Simulation summary

Crystal  Symmetry  Case  Method  Remark  Result  observed
Ca2Au3Zn4Al  P-4m2, tetragonal  -  r²SCAN+SOC  -  average DOS within approximately ±0.4 eV of the Fermi level 0.390 states/eV per atom  -
Ni7Cu3  C2/m  (100) surface, 12.3 Å film  DFT-r2SCAN  -  avg. NN distance rNN 2.438 Å; film thickness (nucleus to nucleus) 11.09 Å; shortest interatomic distance 2.402 Å  -
Sn2Ge2STe3  R3m  neutral Te vacancy (next to 6 Ge), 32-atom cell  DFT-HSE06  -  calculated widest band gap in the vicinity of the Fermi level 0.655 eV; calculated HOMO-LUMO gap 0.655 eV  -
SrSnO3  P21/m, monoclinic  H_i×, 30 atoms per supercell, pure elements as reference  DFT-HSE06  -  defect formation energy 0.74 eV  -
Mg6YAg4  P-6m2  neutral Ag vacancy (9-fold site), 33-atom cell, from the pure elements  DFT-r2SCAN  -  defect formation energy 0.48 eV  -
Ti5WCo4  P4/mmm, tetragonal  -  DFT-PBEsol  -  lowest Γ-point phonon frequency excluding acoustic modes (imaginary reported as negative) 56.04 cm-1  -
HfTi3Cr2Ir2  I4mm, tetragonal  -  HSE12s  -  average DOS within approximately ±0.4 eV of the Fermi level 0.537 states/eV per atom  -
Ag2ZnSnS3Te  P1, triclinic  As_S (site 2 of 2), substitution level 1/15  DFT-PBEsol  -  calculated HOMO-LUMO gap 0.000 eV  -
CaAg4P2  Cmmm, orthorhombic  -  r²SCAN+D3(BJ)  -  formation energy -0.36 eV atom⁻¹  -
anti-ReO3 Cu3N  -  Cl_N, substitution level 1/8  r²SCAN+rVV10  -  calculated HOMO-LUMO gap 0.197 eV  -
UAsTe  P4/nmm, tetragonal  -  DFT (LDA)  -  magnetic moment per atom 0.72 Bohr magnetons per atom  UAsTe (I4/mmm): saturation moment per atom = 0.43 μB (magnetization)
FeF2  -  (001) film, about 10 Å thick, with H for the outermost F  DFT-r2SCAN  doubtful: the result may owe much to the strain of another method's geometry  electron affinity 4.04 eV  -